Q: What does DFT (LDA) give for PbGe (space group P63mc) (-0.75% (11-20) biaxial strain)?
A: The V/N is 28.9 Å^3/atom.

Task: estimate the DFT-r2SCAN result for YSc3Al2N6 (space group P3m1) (P3m1 configuration, 17% heteroatomic pairs).
Answer: V/N 10.9 Å^3/atom

Q: What does DFT-PBEsol give for WNbO4 (space group P-421m)?
A: The V/N is 11.4 Å^3/atom.

Q: What does vdW-DF2 give for KBiRu2O6 (space group P4/mmm)?
A: The V/N is 13.4 Å^3/atom.

Task: estimate the SevenNet-l3i5+D3(BJ) (machine-learned potential) result for Zn2Hg2S3Se (space group Pmm2) (-1.6% uniaxial strain along [100]).
Answer: V/N 23.2 Å^3/atom

Q: What does DFT-PBEsol give for Ce3Tl (space group Pm-3m)?
A: The V/N is 26.1 Å^3/atom.

Task: estimate the DFT-PBE result for InAlO3 (space group R3m).
Answer: V/N 10.9 Å^3/atom

Task: estimate the WC result for WReO6 (space group P4/mmm) (+3% (110) biaxial strain).
Answer: V/N 14.1 Å^3/atom

Q: What does DFT-PBE give for GaAl2N3 (space group Cm) (under uniaxial strain of -1.2% in the [100] direction)?
A: The V/N is 10.9 Å^3/atom.

Task: estimate the PBE+D3(BJ) result for ordered W0.5Mo0.5S0.5Se1.5 (space group P3m1) (under uniaxial strain of -1% in the [11-20] direction).
Answer: V/N 19.0 Å^3/atom

Task: estimate the DFT-PBE result for Ba2TiTaO6 (space group P4/mmm) (external pressure of 12 GPa).
Answer: V/N 12.8 Å^3/atom

Q: What does DFT-PBEsol give for CsHgAs3O6 (space group R3)?
A: The V/N is 20.0 Å^3/atom.

Task: estimate the DFT-r2SCAN result for rock-salt YSb.
Answer: V/N 30.0 Å^3/atom
Experimentally, it has a volume of 29.28 Å³/atom (diffraction).

Task: estimate the PET-OMAD-S (machine-learned potential) result for GeSiCSn (space group Pmm2) (external pressure of 3 GPa).
Answer: V/N 17.5 Å^3/atom

Task: estimate the PET-OMat-S (machine-learned potential) result for FeNi5 (space group P-3m1) (external pressure of 8 GPa).
Answer: V/N 10.3 Å^3/atom

Task: estimate the DFT-PBE result for Sr2ScTaO6 (space group P4/mmm).
Answer: V/N 13.7 Å^3/atom